DFT results

Q: What does PET-OMAD-S (machine-learned potential) give for ZrO2 [P42/nmc] (+0.8% uniaxial strain along [100])?
A: The atomic volume is 11.1 Å³ per atom.
In the lab, unstrained ZrO2 (P42/nmc) shows a volume of 11.13 Å³/atom (diffraction).

Task: estimate the PBE result for TaNbP2 [Imm2] (+1% uniaxial strain along [100], other dimensions held) (remark: doubtful: the k-mesh, or the interpolation on it, may be too coarse).
Answer: lowest q = 0 optical phonon frequency ν_opt (minus sign if imaginary) 154.7 1/cm

Task: estimate the HSE03 result for In6AlP3Sb4 [R3m].
Answer: calculated bandgap 0.00 eV

Q: What does PBE+D3 give for GeSi5C2 [#25] (+0.5% biaxial strain parallel to (001))?
A: The electronic density of states near the Fermi level (within about 0.2 eV) is 0.071 states/eV per atom.

Q: What does PBE+D3(BJ) give for BiInSb2Te6 [R3m] (at 1 GPa)?
A: The DOS(EF) is 0.028 states/eV per atom.

Q: What does PBE give for wurtzite CdTe [P63mc] (at 0.5 GPa)?
A: The (V − V0)/V0 is -1.359 %.

Task: estimate the rev-vdW-DF2 result for GeSnO2 [P4/nmm] (at 8 GPa).
Answer: length of lattice vector a 3.652 angstrom, cell length c 8.353 angstrom, theoretical density 6.657 g/cm³, avg. NN distance rNN 2.107 angstrom, min. O–1NN distance 2.081 angstrom and maximum distance from O to its first-shell neighbors 2.183 angstrom

Task: estimate the optB86b-vdW result for Pt2GeSi2 [#139].
Answer: calculated bandgap 0.00 eV

Q: What does PBE give for PtPdCl8 [#44]?
A: The theoretical density is 4.039 g/cm³, the avg. NN distance rNN is 2.326 angstrom, the length of lattice vector a is 7.817 angstrom, the lattice parameter b is 8.027 angstrom, the cell length c is 7.667 angstrom and the Cl-site bond distance averaged over the first neighbor shell is 2.393 angstrom.

Task: estimate the rev-vdW-DF2 result for W3MoSe8 [#187] (ε_[1-100] = -0.75%, uniaxial).
Answer: length of lattice vector a 3.286 angstrom, cell length c 26.19 angstrom, theoretical density 8.639 g/cm³, avg. NN distance rNN 2.539 angstrom, min. W–1NN distance 2.541 angstrom and maximum distance from W to its first-shell neighbors 2.546 angstrom

Q: What does PBE+D3(BJ) give for BiSb3SeTe5 [#8] (+1.6% biaxial strain parallel to (010)) (remark: doubtful: the gap is so narrow that the bands may be crossed or inverted)?
A: The calculated direct gap Eg,dir is 0.117 eV.

Q: What does PBE give for ScZn2Te3F [#187]?
A: The electronic density of states near the Fermi level (within about 0.2 eV) is 0.128 states/eV per atom.